Computed values

Within PET-OMAD-S (machine-learned potential), the neutral point defect V(In) (site 5 of 6) in As5 In6 Sb1 (space group #6) (24-atom host supercell, chemical potentials taken from the elemental phases) is found to have a formation energy of 3.16 eV. The (11-20) surface of GaAlAsSb (space group P3m1) (8.3 Å film) was studied in PBEsol, where its VBM depth below vacuum equals 5.05 eV. the calcium lead titanium oxide CaPbTi2O6 (space group #25) was studied in PBE+U, where its calculated band gap equals 2.65 eV. Within r²SCAN, the neutral point defect V(In) in As1 Ga2 In2 P3 (space group #35) (calculated in a cell of 32 atoms) is found to have a mean outward relaxation of the nearest neighbours around the defect of -0.235 Å and a maximum atomic displacement in the host lattice of 0.430 Å. Within LDA, the neutral point defect V(B) (site 2 of 2) in B4 Ge1 Li1 (space group #47) (24-atom host supercell, chemical potentials taken from the elemental phases) (remark: doubtful: it includes the strain energy of another functional's geometry) is found to have a formation energy of 1.03 eV. Zr2TaC3 (space group Immm) was studied in PET-OMAD-S (machine-learned potential), where its average volume per atom equals 12.0 Å3/atom. The point defect Si(B) in a sheet of B1 Sb1 (substitution level 1/16) was studied in PBEsol, where its VBM depth below vacuum equals 4.69 eV. the Pt-Zn compound PtZn2 (space group #225) was studied in PBE, where its density of electronic states g(E) within roughly 0.4 eV on either side of the Fermi level equals 0.314 states/eV per atom. Within PBEsol, La substituting for Y (next to 1 Co) in Y2CoAgBi2 (space group R3m) (1 in 8) is found to have a calculated energy separation between the highest filled and lowest empty states of 0.095 eV and a calculated largest E_g near the Fermi energy of 0.215 eV. Within PBE, the Rh-Co compound RhCo (space group #166) is found to have a length of lattice vector a of 2.642 Å and a lattice parameter c of 12.70 Å. Within PBEsol, the (11-20) surface of GeSi3C3Sn (space group R3m) (5.0 Å film) is found to have a density of electronic states g(E) within roughly 0.2 eV on either side of the Fermi level of 0.285 states/eV per atom. Within PET-OMat-S (machine-learned potential), a (10-10) slab of magnesium cadmium oxide Mg2CdO3 (space group #164) (10.8 Å thick film) is found to have an E_surf of 2.16 J/m^2. A (100) slab of zirconium nickel silicide ZrNiSi2 (space group #31) (7.7 Å thick film) was studied in LDA (remark: doubtful: it includes the strain energy of another functional's geometry), where its E_surf equals 1.80 J/m^2. The neutral point defect W(Ta) in tantalum tungsten carbide TaWC2 (space group #25) (32-atom host supercell, chemical potentials taken from the elemental phases) was studied in SevenNet-l3i5 (machine-learned potential), where its formation energy equals -0.13 eV. A sheet of Mo3WS8 was studied in PET-OMAD-S+D3(BJ) (machine-learned potential) (remark: doubtful: the cell and its end members may not have kept one structure), where its mixing enthalpy ΔH_mix with respect to MoS2 and WS2 in the same 2D structure equals -2.886 meV/atom. The (0001) surface of hcp Sc (space group P63/mmc) (5.1 Å film) was studied in rSCAN, where its WF equals 3.70 eV. When Sc (P63/mmc) is measured, the work function is 3.5 eV.